- MoSeTe (space group P6̄m2), -2.25% biaxial strain in the (0001) plane: PBE+D3(BJ) lowest q = 0 optical phonon frequency ν_opt (minus sign if imaginary) 32.18 cm-1
- calcium boride (CaB₆) (space group Pm3̄m): MS2 volume 10.1 Å³/atom [observed: volume 10.21 Å³/atom (diffraction)]
- AlCu (space group Pm-3m): DFT (PBE) ΔE_f -0.15 eV atom⁻¹ [observed: AlCu (C2/m): formation enthalpy -9.8 kcal/mol (298 K)]
- lanthanum oxyselenide (La₂O₂Se) (space group P3̄m1), +0.5% biaxial strain in the (10-10) plane: PET-OMAD-S (machine-learned potential) E(ε) − E(0) 0.346 meV atom⁻¹, mean in-plane stress σ_∥ (positive = tensile) 0.592 GPa
- AlLa₂O₆Y (space group Pm): MS2 (remark: doubtful: it includes the strain energy of another functional's geometry) ΔE_f -3.45 eV atom⁻¹
- Al₂HfO₆Pb (space group R32): r2SCAN meta-GGA reciprocal of the direction-averaged inverse hole effective mass 1.300 m0
- Ge₁₁Si (space group Cm), +1% biaxial strain in the (010) plane: PET-OMAD-S (machine-learned potential) volume 22.8 Å³/atom
- Rb2EuTl7 (space group Cmcm): PBE+U volume 36.2 Å³/atom
- BiLaO3 (space group R3c), at 5 GPa: HSE03 calculated direct gap E_g,dir 4.173 eV
- Co₂Fe₂Ni₃Pd (space group Pmm2): DFT (PBEsol) distance from palladium to the furthest atom in its first coordination sphere 2.568 angstrom
- ordered Sn₁.₅Ge₁.₅N₄ (space group Pm): PET-MAD-S 1.6 (machine-learned potential) lowest q = 0 optical phonon frequency ν_opt (minus sign if imaginary) 66.83 cm-1
- tungsten(II) oxide (WO) (space group Pm3̄m): r2SCAN meta-GGA D(E) averaged from about 0.2 eV below to about 0.2 eV above E_F 0.782 states/eV per atom, polycrystalline shear modulus in the Voigt-Reuss-Hill approximation 118.9 GPa, aggregate Young's modulus Y (VRH) 317.9 GPa, second-order elastic constant C11 579.2 GPa, second-order elastic constant C12 198.7 GPa, second-order elastic constant C44 85.94 GPa
- Cd₂Hg₂S₂SeTe (space group Pm): DFT (PBE) min. Se–1NN distance 2.687 angstrom, distance from selenium to the furthest atom in its first coordination sphere 2.731 angstrom
- As₂NbSc (space group P6̄m2): r2SCAN meta-GGA calculated VBM–CBM gap 0.00 eV
- B2 CoHf: DFT (PBEsol) (remark: not the ground state) volume 15.0 Å³/atom [observed: volume 15.84 Å³/atom (diffraction)]
- AlGa₃N₃P (space group P3m1), +4.5% shear strain between [0001] and [1-100]: DFT (PBEsol) D(E) averaged from about 0.2 eV below to about 0.2 eV above E_F 0.060 states/eV per atom, E(ε) − E(0) 4.980 meV atom⁻¹, shear stress 2.659 GPa
- lithium antimony hexafluoride (LiSbF₆) (space group R3̄): PBE+D3 effective mass of electrons 1.06 m0
- alpha-anhydrous cadmium sulfate, -4.5% uniaxial strain along [001]: DFT (PBE) calculated direct gap E_g,dir 3.268 eV
- CoCuTi₂ (space group Pm): DFT (PBE) (remark: without LO-TO splitting) highest phonon wavenumber at q = 0 (without LO–TO splitting) 289 cm-1
- GeSi₅ (space group P3m1), -2% uniaxial strain along [0001]: GFN1-xTB (tight binding) effective mass of electrons 0.33 m0
- BaPbSn2O6 (space group Amm2), -4.5% biaxial strain in the (100) plane: r2SCAN meta-GGA E(ε) − E(0) 65.90 meV atom⁻¹, mean in-plane stress σ_∥ (positive = tensile) -18.17 GPa
- W3Pt2Al4 (space group C222): TPSS calculated VBM–CBM gap 0.00 eV
- Pb4Zn2SeTe5 (space group Pm), +0.5% uniaxial strain along [100]: PBE0@PBE calculated VBM–CBM gap 1.61 eV
- HfO₆Pb₂Ti (space group P4mm): DFT (PBEsol) bulk modulus B_0 130 GPa